Simulation summary

* GeSiC3 (space group Imm2), P = 7.5 GPa: PBEsol volume 10 Å³/atom
* MnPb4 (space group Fmmm), (001) in-plane biaxial strain of +1%: r2SCAN (remark: not the ground state) volume 30 Å³/atom
* YPd2Al (space group P63/mmc), (0001) in-plane biaxial strain of +1%: r2SCAN volume 19 Å³/atom
* Cd3Al2O6 (space group R3m): r2SCAN volume 12 Å³/atom
* C3H3BrN2O3 (space group P21/m), P = 2 GPa: rVV10 volume 11 Å³/atom
* Sm2CN2O2 (space group P-3m1): HSE06 volume 15 Å³/atom
* C22H10Cl4N2 (space group P-1), P = 1 GPa: r²SCAN+D3(BJ) volume 11 Å³/atom; vs observed: C22H10Cl4N2 (P-1) at ambient pressure: volume = 12.57 Å³/atom (174 K, diffraction)
* SiGe11 (space group C222): GFN1-xTB (tight binding) volume 24 Å³/atom